First-principles data

Q: What does hybrid DFT (HSE06) give for CsBi3Se5 (Pnma)?
A: The a-axis lattice constant is 23.085 angstrom, the unit-cell edge length b is 4.179 angstrom and the c is 12.477 angstrom.
In experiments on it, a = 22.74, b = 4.171, c = 12.472 Å (293 K, diffraction, on the paper's own axes).

Task: estimate the r2SCAN0 result for A-type Ce2O3.
Answer: a-axis lattice constant 3.866 angstrom and c 6.067 angstrom
Experiment gives it a = 3.888, c = 6.062 Å (hexagonal).